Simulation summary

Crystal  Symmetry  Case  Functional  Volume [Å³/atom]  lab value
cubic BaO6SrWZn  F-43m, #216  -  r²SCAN  13  -
B2 BePd  Pm-3m, #221  -  LDA  11  volume = 11.13 Å³/atom (diffraction)
trigonal N2SrZn2  P-3m1, #164  -  r²SCAN  13  -
low-temperature tetragonal La2NiO4  -  -  HSE  14  volume = 13.51 Å³/atom (diffraction)
Mg2Ag5Al  Pbam  -  r²SCAN  17  -
monoclinic BaSe3Si  C2/m, #12  -  r2SCAN+rVV10  28  -
monoclinic AgBiO2  P21/m, #11  -  r2SCAN+D4  18  -
wurtzite TeZn  -  -  HSE  29  volume = 27.59 Å³/atom (diffraction)
cubic AlGd3  Pm-3m, #221  -  r²SCAN  28  -
orthorhombic Co2Ga3Sc  Cmcm, #63  -  r²SCAN  15  -
fcc Tb  -  -  r²SCAN  32  Tb (P63/mmc): volume = 31.97 Å³/atom (diffraction)
post-perovskite CaO3Sn  -  -  r2SCAN+rVV10  12  CaO3Sn (Pm-3m): volume = 10.97 Å³/atom (diffraction)
orthorhombic SSi2Te  Pmc21, #26  -  r2SCAN+D4  23  -
orthorhombic AlCuSc  Imma, #74  -  r²SCAN  16  -
triclinic BiO16SrZr7  P1, #1  -  r²SCAN  13  -
cubic Ag7Cd  Fm-3m, #225  -  r²SCAN  18  -
tetragonal As2Cd  P43212, #96  -  r²SCAN  27  -
trigonal Al15C8Tc  P3m1, #156  -  r²SCAN  13  -
cubic N3OSc3Zr  I-43m, #217  NSP calculation  r²SCAN  11  -
orthorhombic CaGa3LaO7  Cmm2, #35  -  r²SCAN  14  -
monoclinic Br2Ca3O6Te2  C2/m, #12  -  r2SCAN+rVV10  20  -
Mg3Ag4  R-3  -  r²SCAN  18  -
monoclinic Cu2S3Sn  -  -  r2SCAN+rVV10  20  volume = 20.11 Å³/atom (diffraction)
orthorhombic Ag20Au15Ga  Pmm2, #25  -  r²SCAN  17  -